crystal; space group; system; observed; method; remark; result
platinum; R-3m; -2% equibiaxial strain in (0001); unstrained Pt (Fm-3m): band gap = 0 eV (a metal, no gap); HSE06; -; calculated E_gap 0.00 eV
FeLa2LiO6; R-3; -0.75% uniaxial strain parallel to [0001]; -; HISS; not the ground state; "hole conductivity effective mass (directional harmonic mean) 1.405 m_0; largest atomic spin magnetic moment 2.814 μB"